Computed values

r²SCAN run on HgZnO2 in P3m1 finished: average volume per atom = 14.3 A^3/atom
GGA-PBEsol run on TiVZrS6, isolated sheet finished: DOS near E_F (about ±0.2 eV) = 0.497 states/eV per atom, spin polarization near the Fermi level = 39.33 %, maximum local spin moment = 0.483 μB
GGA-PBE run on Bi2InSbS6, sheet finished: hole eff. mass (directional harmonic avg.) = 0.924 m₀
GGA-PBE run on zinc-blende GaN in F-43m, +2.25% uniaxial strain along [111] finished: average volume per atom = 12.0 A^3/atom; vs measured: unstrained GaN (P63mc): volume = 11.52 Å³/atom (diffraction)
PET-MAD-S 1.6 (machine-learned potential) run on rock-salt gallium monoarsenide in Fm-3m, #225 finished: Voigt–Reuss–Hill shear modulus = 35.39 GPa, E_VRH = 92.79 GPa, energy relative to zinc blende = 416.4 meV per atom, ν_VRH = 0.311, longitudinal sound speed in the polycrystalline material = 4.502 km/s, transverse sound velocity v_t of the polycrystalline aggregate = 2.358 km/s; vs measured: GaAs (F-43m): Young's modulus = 117 GPa, Poisson's ratio = 0.244 (isotropic average of measured elastic constants), longitudinal speed of sound = 5.24 km/s, transverse speed of sound = 3.35 km/s (single crystal, 300 K, piezoelectrically active shear mode); GaAs (phase not stated): shear modulus = 46.6 GPa (isotropic average)
HSE06@PBE run on Sr2HfSnO6 in C2/m, #12, under biaxial strain of +1% in the (001) plane finished: calculated minimum direct band gap = 5.546 eV
GGA-PBEsol run on ordered NiGe0.125Si0.875 in Cm, #8 finished: unit-cell edge length a = 11.12 Å, unit-cell edge length b = 6.686 Å, c-axis lattice parameter = 5.157 Å, D_calc = 6.398 g/cm3, nearest-neighbor distance averaged over all atoms = 2.272 Å, β angle of the conventional unit cell = 90.05 deg
r²SCAN run on Ag4Cu3Al in Pmm2, #25, (100) biaxial strain, ε_∥ = +3%, ε_⊥ = 0 finished: DOS near E_F (about ±0.2 eV) = 0.285 states/eV per atom, average in-plane stress (tensile positive) = 6.585 GPa